r²SCAN gives Ba3AsCl3 [Pm-3m] a V/N of 38.4 Å^3/atom.
r²SCAN gives L21 MnFe2Ga [Fm-3m] (remark: not the ground state) a V/N of 12.4 Å^3/atom.
Experimentally, ScCuS2 (P3m1) has a volume of 18.40 Å³/atom (diffraction). optB86b-vdW gives rhombohedral ScCuS2 [R-3m, no. 166] a V/N of 21.5 Å^3/atom.
r2SCAN+SOC predicts that trigonal V3WSi2C2 [P3m1, no. 156] has a V/N of 11.6 Å^3/atom.
HSE06 gives tetragonal Ni2ZrGe2 [I4/mmm, no. 139] a V/N of 14.6 Å^3/atom.
r²SCAN gives SrP6 [Fddd] a V/N of 21.1 Å^3/atom.
PET-MAD-S 1.6 (machine-learned potential) gives tetragonal HfRu2B2 [I4/mmm, no. 139] (at a pressure of 8 GPa) a V/N of 11.8 Å^3/atom.
optB88-vdW gives NbS2 [R-3m] a V/N of 20.2 Å^3/atom.
GFN1-xTB (tight binding) predicts that In4AlGaN6 [Pm] (+2% uniaxial strain along [100]) has a V/N of 15.7 Å^3/atom.
PBEsol predicts that monoclinic Al5N3As2 [Cm, no. 8] has a V/N of 14.3 Å^3/atom.
PBEsol predicts that cubic CrRu [Pm-3m, no. 221] has a V/N of 12.7 Å^3/atom.
GAM gives LaFe2Ge2 [I4/mmm] a V/N of 17.1 Å^3/atom.
r²SCAN gives tetragonal MgInAlSe4 [I-4, no. 82] (+1% equibiaxial strain in (110)) a V/N of 27.8 Å^3/atom.
HSE06 predicts that tetragonal Cu2HgSnTe4 [I-42m, no. 121] (+1.5% equibiaxial strain in (001)) has a V/N of 30.8 Å^3/atom.
r²SCAN gives rhombohedral VRuCoSi3 [R3m, no. 160] (+1% equibiaxial strain in (0001)) a V/N of 14.1 Å^3/atom.
PET-OMAD-S (machine-learned potential) gives tetragonal Mg2CdZnTe4 [I-4, no. 82] a V/N of 32.2 Å^3/atom.
MACE-MPA-0 (machine-learned potential) predicts that Rb2SeBr4I2 [C2/m] has a V/N of 39.2 Å^3/atom.
r2SCAN+SOC predicts that orthorhombic HfZr3C2N2 [Pmmm, no. 47] has a V/N of 12.4 Å^3/atom.
r2SCAN+rVV10 gives rhombohedral ScZn3InO6 [R3m, no. 160] a V/N of 12.3 Å^3/atom.
As measured, PbO2 (P42/mnm) has a volume of 13.88 Å³/atom (diffraction). MS-B86bl gives orthorhombic PbO2 [Pnma, no. 62] a V/N of 13.9 Å^3/atom.
PET-OMat-S (machine-learned potential) gives trigonal Rh2In3 [P-3m1, no. 164] a V/N of 19.7 Å^3/atom.
HISS gives trigonal Ga4Al2Sb3P3 [P3m1, no. 156] a V/N of 24.2 Å^3/atom.
GFN1-xTB (tight binding) predicts that hexagonal GaO [P6_3mc, no. 186] has a V/N of 15.1 Å^3/atom.
MACE-MPA-0 (machine-learned potential) predicts that tetragonal CrFe2Ni [P4/mmm, no. 123] (at a pressure of 2.5 GPa) has a V/N of 11.1 Å^3/atom.
HSE06+D3(BJ) gives rhombohedral In4S3SeTe2 [R3m, no. 160] a V/N of 24.3 Å^3/atom.
r²SCAN gives RbAsCl2F2 [C2] a V/N of 29.0 Å^3/atom.
MS-B86bl predicts that tetragonal In2GaAlN4 [P-42m, no. 111] (-3% equibiaxial strain in (001)) has a V/N of 12.9 Å^3/atom.
LDA gives tetragonal RbLiWO4 [I-4, no. 82] (-1.2% axial strain in the [001] direction) a V/N of 17.0 Å^3/atom.
PET-MAD-S 1.6 (machine-learned potential) predicts that ZnMoN2 [P63mc] (+3% biaxial strain in the (10-10) plane) has a V/N of 11.0 Å^3/atom.
BEEF-vdW gives hexagonal LaNi3Zn2 [P6/mmm, no. 191] a V/N of 16.0 Å^3/atom.
WC gives tetragonal Sc3RuPt2 [P4/mmm, no. 123] a V/N of 16.8 Å^3/atom.
HSE06 predicts that monoclinic CaMo2O5 [P2_1/m, no. 11] has a V/N of 12.9 Å^3/atom.